Simulation summary

formula & space group & case & functional & result & observed \\
\hline
NbHfCSi & R3m & - & GGA-PBE & atomic volume 14.9 Å³ per atom & - \\
ReWS$_4$ & - & free-standing 2D crystal & r²SCAN & average DOS within approximately ±0.2 eV of the Fermi level 0.525 states/eV per atom & - \\
Heusler InAu$_2$Lu & - & - & r²SCAN & atomic volume 20.2 Å³ per atom & volume 19.84 Å³/atom (diffraction) \\
HfAg3 & P63/mmc & - & PET-OMat-S (machine-learned potential) & atomic volume 18.9 Å³ per atom & - \\
Al$_6$P$_4$SbAs & Cm & - & r²SCAN & atomic volume 22.2 Å³ per atom & - \\
ordered NiSi$_{0.25}$Ge$_{0.75}$ & Pm & applied [001]–[100] shear of +1.2% & WC & average DOS within approximately ±0.2 eV of the Fermi level 0.284 states/eV per atom & - \\
ordered BaSe$_{0.75}$S$_{0.25}$ & Pm$\bar{3}$m & - & MACE-MPA-0 (machine-learned potential) & arithmetic mean of the Voigt and Reuss shear moduli 23.91 GPa; Young's modulus E in the Hill approximation 60.37 GPa; elastic stiffness c11 87.34 GPa; elastic stiffness c12 19.84 GPa; elastic stiffness c44 18.93 GPa; ν$_H$ 0.262 & - \\
Cd3SeTe2 & I-4m2 & +0.8% biaxial strain in the (001) plane & GGA-PBEsol & strain-induced change in total energy 0.436 meV atom⁻¹; avg. in-plane stress (+ = tension) 0.322 GPa & - \\
BaSrHfTiO6 & Pmmm & +2% biaxial strain in the (100) plane, other dimensions held & GGA-PBEsol & calculated bandgap energy 2.27 eV & - \\
SnMnIn$_2$Te$_4$ & I$\bar{4}$2m & +1.6% (001) biaxial strain, out-of-plane dimension fixed & DFT-LDA & largest atomic spin magnetic moment 3.967 Bohr magnetons & - \\
AlGa$_5$As$_6$ & Cm & (001) in-plane biaxial strain of -1.5% & GFN1-xTB (tight binding) & atomic volume 23.2 Å³ per atom & - \\
delafossite ScAgO2 & R-3m & - & GGA-PBE & calculated minimum direct band gap 2.808 eV & - \\
In4SbAs2P & P-42m & - & mBJ & calculated bandgap energy 0.46 eV & - \\
Bi$_3$Ge & Cm & - & GGA-PBE & average distance from the Ge site to its 3 nearest neighbors 2.943 Å & - \\
bismuth sulphide & - & free-standing 2D crystal & SevenNet-l3i5 (machine-learned potential) & average two-dimensional elastic modulus E$_{2D}$ 50.48 N/m & - \\
manganese thiophosphate & C2/m & +1% (001) biaxial strain, out-of-plane dimension fixed & rev-vdW-DF2 & calculated minimum direct band gap 1.106 eV & unstrained MnPS3 (C2/m): band gap 3.0 eV \\